Mn4Nb2O9 in #165 by PBE0 -> Mn spin moment 4.22 μB [experiment: ordered moment = 5 μB (ordered corundum, for Mn)]
D8₈ Mn5Si3 by optB88-vdW -> Mn spin moment 2.61 μB [experiment: ordered moment = 2.3 μB (for Mn, the largest of the sites' moments)]
hetaerolite (ZnMn2O4) by optB88-vdW -> Mn spin moment 3.09 μB
scacchite (MnCl2) in #166 by PBE -> Mn spin moment 4.36 μB